Simulation summary

[SOGGA] Zr2AuC (R-3m): calculated band gap Eg = 0.00 eV
[DFT-PBEsol] BiInO2 (P63/mmc): electronic density of states near the Fermi level (within about 0.2 eV) = 0.144 states/eV per atom
[CHGNet 0.3.0+D3(BJ) (machine-learned potential)] FeLa2KO6 (R-3): lowest zone-center optical phonon frequency (negative if imaginary) = 116.1 cm^-1
[DFT-PBEsol] Mo2NbSi6 (C222), +2% (001) biaxial strain: electronic density of states near the Fermi level (within about 0.2 eV) = 0.280 states/eV per atom, E_strained − E_unstrained = 14.13 meV per atom, mean in-plane stress σ∥ (positive = tensile) = 7.928 GPa
[PET-OMat-S (machine-learned potential)] Fe3YLa2Si6 (C2/m): average volume per atom = 17.6 Å³ per atom
[DFT-r2SCAN] wurtzite-derived Mg2SbN3, -0.8% [001] uniaxial strain: longest N–neighbour distance in the first coordination sphere = 2.159 angstrom, ⟨ε⊥⟩ = 0.213 %
[PET-OMat-S (machine-learned potential)] Hg4CdSTe4 (Imm2): ΔHf = -0.22 eV/atom
[DFT (LDA)] GaBiF6 (R-3), +1% equibiaxial strain in (11-20), other strain components zero (remark: doubtful: it relaxed to a cell whose proportions differ from the given one's by over 8%): E_strained − E_unstrained = 0.749 meV per atom, mean in-plane stress σ∥ (positive = tensile) = 0.864 GPa
[r2SCAN+SOC] CaCuSn (P4/nmm): ΔHf = -0.47 eV/atom
[TM] cotunnite-type ZrO2 (Pnma): average volume per atom = 10.1 Å³ per atom [measured: ZrO2 (P21/c): volume = 11.72 Å³/atom (diffraction)]
[rVV10] HfSnPtSe6 (R3), at 1.5 GPa (remark: without LO-TO splitting): highest optical phonon frequency at Γ = 211 cm^-1
[PBEsol0] OsThH6 (R-3m), at 2 gigapascals (remark: without LO-TO splitting): highest optical phonon frequency at Γ = 2150 cm^-1